DFT results

We ran PBEsol+D3 on monoclinic RbAuBr3 (010) (C2/m) (14.9 Å film) and found that its ionization potential is 6.20 eV.

Measurements on AlAs (F-43m) find an ionisation energy of 6 eV. We ran r2SCAN on zinc blende aluminum arsenide (110) (F-43m) (6.1 Å film) and found that its ionization potential is 5.60 eV.

When the (010) surface of Fe2SbAsS2 (Pc) (17.4 Å film) is calculated with PBE (remark: doubtful), the ionization potential is 4.75 eV.

When monoclinic InScO3 (100) (C2/m) (11.5 Å film) is calculated with LAK, the ionization potential is 6.44 eV.

We ran LAK on a sheet of Sb4SeTe5 (C2/m) (2 layers) and found that its ionization potential is 4.67 eV.

When trirutile magnesium tantalate (100) (9.5 Å film) is calculated with LDA, the ionization potential is 8.39 eV.

When trigonal Ga2AlP2As (11-20) (P3m1) (3.9 Å film) is calculated with PBE, the ionization potential is 5.64 eV.

When monoclinic Ge2Si (001) (C2/c) (6.5 Å film, hydrogen-capped) is calculated with HSE06@PBE, the ionization potential is 5.02 eV.

We ran PBE on the (100) surface of Al5P3Sb2 (I-4m2) (8.1 Å film) and found that its ionization potential is 5.02 eV.

We ran PBEsol on the (100) surface of In4GaSb5 (Imm2) (9.1 Å film) and found that its ionization potential is 4.57 eV.

When a sheet of monoclinic InSe (C2/m) (3 layers) is calculated with PBEsol+D3(BJ), the ionization potential is 5.42 eV.

When the (010) surface of MgCd3O4 (Amm2) (13.0 Å film) is calculated with PBEsol (remark: doubtful: the cells may differ in a second way, such as a distortion that only some of them made, so their differences needn't come from the stated change), the ionization potential is 5.57 eV.

When a 2D slab of thallium fluoride-II (3 layers) is calculated with HSE06@PBE, the ionization potential is 6.45 eV.

When the (110) surface of CdZnTe2 (I-42d) (4.5 Å film) is calculated with PBEsol, the ionization potential is 5.40 eV.

We ran HSE06 on a 2D slab of rhombohedral GeSb2Se2Te2 (R3m) (2 layers) (remark: doubtful) and found that its ionization potential is 5.90 eV.

We ran HSEsol on a 2D slab of trigonal ZrSn3Se8 (P-3m1) (2 layers) and found that its ionization potential is 6.66 eV.

When a 2D slab of rhombohedral WSSe (R3m) (3 layers) is calculated with SCAN (remark: doubtful), the ionization potential is 5.85 eV.

We ran PBEsol on the (11-20) surface of CdZn4S5 (R3m) (5.8 Å film) and found that its ionization potential is 6.11 eV.

We ran PBEsol on rhombohedral TlYS2 (11-20) (R-3m) (4.0 Å film) and found that its ionization potential is 5.41 eV.

When a thin (110)-oriented layer of strontium fluoride (about 8 Å thick, with Ba for the outermost Sr) is calculated with HSE06@PBE, the ionization potential is 7.86 eV.

We ran HSE06 on a neutral Te vacancy in a sheet of GaTe (36-atom cell) (remark: doubtful) and found that its ionization potential is 5.46 eV.

We ran PBEsol on cubic molybdenum dioxide (001) (Fd-3m) (8.1 Å film) and found that its ionization potential is 4.36 eV.

We ran HSE06@PBE on c-silicon (001) (6.8 Å film, hydrogen-capped) and found that its ionization potential is 5.70 eV.

We ran LDA on a sheet of Janus SnSSe (P3m1) (4 layers) (remark: doubtful) and found that its ionization potential is 5.76 eV.

When a sheet of BiSbOS2 is calculated with PBEsol+D3(BJ) (remark: doubtful), the ionization potential is 4.94 eV.

When alpha-cristobalite-like carbon dioxide (100) (8.2 Å film) is calculated with LDA, the ionization potential is 9.65 eV.

When a 2D slab of Si3H is calculated with LDA, the ionization potential is 4.71 eV.

When hexagonal KCaCO3F (11-20) (P-6m2) (12.9 Å film) is calculated with HSE06@PBE, the ionization potential is 7.11 eV.

When a sheet of BN (P-6m2) (3 layers) is calculated with HSE06, the ionization potential is 6.60 eV.

In experiments on Sn3N4 (Fd-3m), the ionisation energy is 5.9 eV (film). When β-tin nitride (0001) (P63/m) (6.9 Å film) is calculated with PBEsol+D3, the ionization potential is 5.69 eV.

When monoclinic HZO (001) (P21/m) (21.4 Å film) is calculated with revPBE (remark: doubtful: the cells may differ in a second way, such as a distortion that only some of them made, so their differences needn't come from the stated change), the ionization potential is 5.68 eV.

When the (101) surface of KInTe2 (I4/mcm) (11.3 Å film) is calculated with PBE, the ionization potential is 4.81 eV.